Na<sub>3</sub>AsSe<sub>4</sub> (space group P-42<sub>1</sub>c, No. 114) | DFT (PBE) | lattice constant a: 7.431 Å | lattice constant c: 7.476 Å | density: 3.699 g/cm³ | mean distance to the nearest neighbour: 2.614 Å
Fe2Co3Ni3 (space group Pmmm) | EAM (force field) | volume: 11.2 Å³ per atom
Ba2LaAg5S6 (space group C2/m) | DFT (PBEsol) | formation energy: -1.09 eV per atom
V<sub>2</sub>W<sub>3</sub>N<sub>5</sub> (space group P-6m2, No. 187), +1.2% [0001] uniaxial strain | DFT (PBE) | volume: 9.8 Å³ per atom
WZ aluminum arsenide, (0001)-plane biaxial strain: +1% | CHGNet 0.3.0 (machine-learned potential) (remark: without LO-TO splitting) | highest zone-center phonon: 223 cm⁻¹; vs experimental value: unstrained AlAs (zinc blende, F-43m): highest zone-centre phonon 363 cm⁻¹ (Raman)
PrFe<sub>2</sub>GaBi (space group I4mm, No. 107) | SCAN (remark: 4f moments left out) | magnetic moment: 0.99 μB per atom
Zr<sub>6</sub>HfGeO<sub>16</sub> (space group C2, No. 5) | DFT (PBE) (remark: doubtful) | hole mass (harmonic mean over directions): 2.245 m_e
WSnSe4 (space group P-6m2) | DFT-LDA | formation energy: -0.20 eV per atom